With r2SCANh, we obtain for ordered Cd₀.₂₅Zn₀.₇₅O (P4̄m2, no. 115) (-1% [001] uniaxial strain) a calculated band gap Eg of 1.51 eV. In experiments on Cd0.25Zn0.75O (alloy, P63mc), the band gap is 2.46 eV (film, near-band-edge luminescence).
With TPSSh, we obtain for CdSnPSb (I212121) (remark: doubtful: the gap is so narrow that the bands may be crossed or inverted) a calculated band gap Eg of 0.11 eV.
With DFT (PBEsol), we obtain for Ca₄CoCuAg₂N₂ (I4/mmm, no. 139) (at the lattice parameters of Sr₄CoCuAg₂N₂) a calculated band gap Eg of 0.00 eV.
With DFT (r2SCAN), we obtain for RaSrSTe (R3m, no. 160) (+1% [0001] uniaxial strain) a calculated band gap Eg of 2.09 eV.
With optPBE-vdW, we obtain for the magnesium silver gallium telluride MgAgGaTe₃ (Cm, no. 8) (remark: doubtful: the gap is so narrow that the bands may be crossed or inverted) a calculated band gap Eg of 0.13 eV.
With optB88-vdW, we obtain for the zirconium vanadium nitride ZrV₂N₃ (R32, no. 155) a calculated band gap Eg of 0.00 eV.
Calculations on Sr₃CaZn₂N₃Cl₃ (Cm, no. 8) with HISS yield a calculated band gap Eg of 3.47 eV.
Calculations on Ge3Si5 (R3m) with hybrid DFT (HSE06) yield a calculated band gap Eg of 1.00 eV.